Simulation summary

Calculations on Sn₃TiS₄Se₄ [Pm, no. 6] with r²SCAN+rVV10 yield a near-Fermi-level density of states (DOS, window half-width ≈ 0.4 eV) of 0.205 states/eV per atom. With DFT (PBEsol), we obtain for Zn₂NiCo₁₁Ru₂ [I4/mmm, no. 139] (under biaxial strain of -2% in the (001) plane) a near-Fermi-level density of states (DOS, window half-width ≈ 0.4 eV) of 1.533 states/eV per atom, a near-EF spin polarization of -25.40 %, a maximum atom-resolved spin moment of 1.341 μB, a total energy per atom referenced to zero strain of 7.730 meV/atom and a mean biaxial stress (tension positive) of -5.806 GPa. With DFT (r2SCAN), we obtain for CuSn2Sb3 [Cc] (at 2 GPa) a near-Fermi-level density of states (DOS, window half-width ≈ 0.4 eV) of 0.111 states/eV per atom. With DFT (PBEsol), we obtain for Sn₂Zn₂CaBa [Imm2, no. 44] (at 2 gigapascals) a near-Fermi-level density of states (DOS, window half-width ≈ 0.4 eV) of 0.306 states/eV per atom. Calculations on Ti2W10Al3Cu [Fmm2] (+4.5% biaxial strain in the (001) plane) with hybrid DFT (HSE06) yield a near-Fermi-level density of states (DOS, window half-width ≈ 0.4 eV) of 0.567 states/eV per atom, a total energy per atom referenced to zero strain of 87.78 meV/atom and a mean biaxial stress (tension positive) of 19.07 GPa. Calculations on ZnSn₄PbSe₆ [P2/m, no. 10] with DFT (PBEsol) yield a near-Fermi-level density of states (DOS, window half-width ≈ 0.4 eV) of 0.141 states/eV per atom. Calculations on Pt₄SnS₇Se₃ [P3m1, no. 156] (at 1.5 gigapascals) with r²SCAN+D3(BJ) yield a near-Fermi-level density of states (DOS, window half-width ≈ 0.4 eV) of 0.093 states/eV per atom. With DFT (PBEsol), we obtain for FeCoMn4 [P21/m] (on the lattice of FeCoNi4) (remark: doubtful) a near-Fermi-level density of states (DOS, window half-width ≈ 0.4 eV) of 1.232 states/eV per atom, a near-EF spin polarization of 9.24 % and a maximum atom-resolved spin moment of 1.517 μB. Calculations on Pt₃CoZr₄Ge₄ [Pm, no. 6] with DFT-LDA yield a near-Fermi-level density of states (DOS, window half-width ≈ 0.4 eV) of 0.531 states/eV per atom. Calculations on Ir8Li3ZnGe4 [I4/mmm] with rev-vdW-DF2 yield a near-Fermi-level density of states (DOS, window half-width ≈ 0.4 eV) of 0.239 states/eV per atom. Calculations on NbTaN₂ [Pmm2, no. 25] (Pmm2 ordering, 33% unlike pairs) with MVS yield a near-Fermi-level density of states (DOS, window half-width ≈ 0.4 eV) of 0.113 states/eV per atom. Calculations on BiSnIn [Pnma, no. 62] (under biaxial strain of +1.5% in the (010) plane) with DFT (PBEsol) yield a near-Fermi-level density of states (DOS, window half-width ≈ 0.4 eV) of 0.508 states/eV per atom. With optB88-vdW, we obtain for Ni₂CoPtSi₈ [R-3m, no. 166] (at 6 gigapascals) a near-Fermi-level density of states (DOS, window half-width ≈ 0.4 eV) of 0.218 states/eV per atom. Calculations on MnCuSrGe₂ [C2, no. 5] with hybrid DFT (HSE06) (remark: not the ground state) yield a near-Fermi-level density of states (DOS, window half-width ≈ 0.4 eV) of 0.290 states/eV per atom, a near-EF spin polarization of 6.49 % and a maximum atom-resolved spin moment of 3.943 μB. Calculations on SnAlRu₃Y [P6₃/mmc, no. 194] (under biaxial strain of +2.4% in the (0001) plane) with DFT (PBEsol) yield a near-Fermi-level density of states (DOS, window half-width ≈ 0.4 eV) of 1.113 states/eV per atom, a total energy per atom referenced to zero strain of 14.79 meV/atom and a mean biaxial stress (tension positive) of 5.520 GPa. Calculations on CoIrNb₂ [R-3m, no. 166] with DFT (r2SCAN) yield a near-Fermi-level density of states (DOS, window half-width ≈ 0.4 eV) of 0.886 states/eV per atom, an elastic modulus C11 of 285.8 GPa, an elastic modulus C12 of 241.9 GPa, an elastic modulus C13 of 152.9 GPa, an elastic modulus C33 of 300.7 GPa and an elastic modulus C44 of -46.96 GPa. With DFT (r2SCAN), we obtain for Co₆CrW [Pmm2, no. 25] (remark: doubtful) a near-Fermi-level density of states (DOS, window half-width ≈ 0.4 eV) of 0.853 states/eV per atom, a near-EF spin polarization of -40.20 % and a maximum atom-resolved spin moment of 2.611 μB. With BEEF-vdW, we obtain for CuF₂ [Pa-3, no. 205] a near-Fermi-level density of states (DOS, window half-width ≈ 0.4 eV) of 0.517 states/eV per atom, a near-EF spin polarization of -95.90 % and a maximum atom-resolved spin moment of 0.716 μB. In the lab, CuF2 (P21/c) shows an ordered moment of 0.75 μB (for Cu, at 1.9 K, by neutron diffraction, on a powder). With hybrid DFT (HSE06), we obtain for TiTa₂Si₂C₅ [P3m1, no. 156] (P3m1 ordering, 20% unlike pairs) a near-Fermi-level density of states (DOS, window half-width ≈ 0.4 eV) of 0.226 states/eV per atom. Calculations on Sn₂InPd₃ [P6/mmm, no. 191] (P6/mmm ordering, 60% unlike pairs) with BLYP yield a near-Fermi-level density of states (DOS, window half-width ≈ 0.4 eV) of 0.367 states/eV per atom. Calculations on SnNi₉Fe₂ [P4/mmm, no. 123] with HISS yield a near-Fermi-level density of states (DOS, window half-width ≈ 0.4 eV) of 0.208 states/eV per atom, a near-EF spin polarization of 16.70 % and a maximum atom-resolved spin moment of 3.626 μB. With optB88-vdW, we obtain for Ti₅ZrS₈ [Cmmm, no. 65] (+1.5% strain applied along the [001] axis) a near-Fermi-level density of states (DOS, window half-width ≈ 0.4 eV) of 0.760 states/eV per atom. With LAK, we obtain for Sc₃As₂Se [P6₃/mmc, no. 194] (+3% strain applied along the [0001] axis) a near-Fermi-level density of states (DOS, window half-width ≈ 0.4 eV) of 0.330 states/eV per atom. With DFT (r2SCAN), we obtain for orthorhombic NiTiSi [Pnma, no. 62] (applied [010]–[001] shear of +1.2%) a near-Fermi-level density of states (DOS, window half-width ≈ 0.4 eV) of 0.478 states/eV per atom, a total energy per atom referenced to zero strain of 0.734 meV/atom and a shear stress τ of 1.500 GPa. Calculations on Sn₃Au₆In₂Sr₄Ge₅ [Fmm2, no. 42] with MS1 yield a near-Fermi-level density of states (DOS, window half-width ≈ 0.4 eV) of 0.281 states/eV per atom. With BEEF-vdW, we obtain for Ni₅Co₄FeMn₂ [Pmm2, no. 25] a near-Fermi-level density of states (DOS, window half-width ≈ 0.4 eV) of 1.165 states/eV per atom, a near-EF spin polarization of -3.39 % and a maximum atom-resolved spin moment of 2.897 μB. With mTASK, we obtain for Mo₃NbTa₂ [I4/mmm, no. 139] (biaxially strained by -2.25% in the (001) plane, cell otherwise fixed) a near-Fermi-level density of states (DOS, window half-width ≈ 0.4 eV) of 0.603 states/eV per atom. With SCAN, we obtain for Sn₃Ge₁₂C [P3m1, no. 156] a near-Fermi-level density of states (DOS, window half-width ≈ 0.4 eV) of 0.138 states/eV per atom. With DFT (r2SCAN), we obtain for Pb₄Pd₄La₃ [Immm, no. 71] a near-Fermi-level density of states (DOS, window half-width ≈ 0.4 eV) of 0.587 states/eV per atom. Calculations on Ni₉TiZrY [R3m, no. 160] (biaxially strained by +2% in the (0001) plane, cell otherwise fixed) with DFT (PBEsol) yield a near-Fermi-level density of states (DOS, window half-width ≈ 0.4 eV) of 1.131 states/eV per atom, a total energy per atom referenced to zero strain of 13.30 meV/atom and a mean biaxial stress (tension positive) of 7.813 GPa. With optPBE-vdW, we obtain for Si4CSn2Ge [P1] (Cm order with 100% unlike pairs) a near-Fermi-level density of states (DOS, window half-width ≈ 0.4 eV) of 0.182 states/eV per atom. Calculations on pyrite-type SiP2 [Pa-3] with TM yield a near-Fermi-level density of states (DOS, window half-width ≈ 0.4 eV) of 0.116 states/eV per atom.